crystal  space group  system  experimental value  method  remark  calculated E_g [eV]
ordered CdS0.75Te0.25  R3m  (11-20) face, 4.2 Å thick film  -  HISS+SOC  -  3.3
BiInSe3  Pnma  (010) face, 6.1 Å thick film  BiInSe3 (alloy, R-3m): band gap = 0.85 eV (film, optical)  HSE12s  doubtful: the step to a band edge, which was taken from another method's bands, may not hold here  2.2
Hf3S2Se2Te2  C2  -  -  DFT (LDA)  doubtful: the gap is so narrow that the bands may be crossed or inverted  0.1
BaTlAs  P3m1  -  -  DFT (LDA)  -  1.0
Ru3Ga2Al  -  (010)-cut slab, t_film ≈ 13 Å, surface ∥ parent {110}_cubic  -  hybrid DFT (HSE06)  -  0.0
ordered In0.4Al0.6N  C2  (100) face, 14.6 Å thick film  -  hybrid DFT (HSE06)  -  1.6
CsRbScAgF6  R3  -  -  BEEF-vdW  doubtful  3.8
Pt3TiTeSe7  Cm  two-dimensional (2D) nanosheet, 1-layer  -  optB88-vdW  -  0.4
HfPt2Si2  I4/mmm  (100) face, 7.9 Å thick film  -  hybrid DFT (HSE06)  -  0.0
YScZnIn  F-43m  -  -  HSE12s  -  0.0
B-tantalum pentoxide  -  (001) face, 5.4 Å thick film  bulk Ta2O5 (phase not stated): band gap = 4.1 eV (approximate value)  DFT-PBEsol  -  2.6
In3AlN4  R-3m  -  -  DFT-PBEsol  -  0.8
In3GaAl2N6  C2  (100) face, 9.9 Å thick film  -  hybrid DFT (HSE06)  -  1.9
ScInTe2  -  (10-10) film, about 11 Å thick (on the ordered crystal's own axes)  -  DFT (r2SCAN)  -  0.0
CsHg2InSe4  I222  (100) surface, 13.7 Å film  -  HSE12  doubtful: the k-points may have missed a band edge, or a crossing of bands  3.0
LaLuW3O12  Cc  -  -  B1WC  -  5.1
BaSrPdAg  C2  -  -  hybrid DFT (HSE06)  -  0.0
ordered Ni2Ge0.5Si0.5  Pmn2_1  (100) face, 7.5 Å thick film  -  BLYP  -  0.0
CoNi2Cu  R-3m  (11-20) face, 4.9 Å thick film  -  BEEF-vdW  -  0.0
WNiAl  Cmmm  (100) face, 8.1 Å thick film  -  hybrid DFT (HSE06)  -  0.0
MgZn4Cd3S2Se2Te4  P1  -  -  hybrid DFT (HSE06)  -  2.1
marrite (AgPbAsS3)  -  -  -  hybrid DFT (HSE06)  -  2.0
YFBr2  P6_3/mmc  two-dimensional (2D) nanosheet, 3-layer-thick film  -  N12  -  3.9
ordered Hg0.5Zn0.5O  I-42d  -  -  DFT (r2SCAN)  -  0.0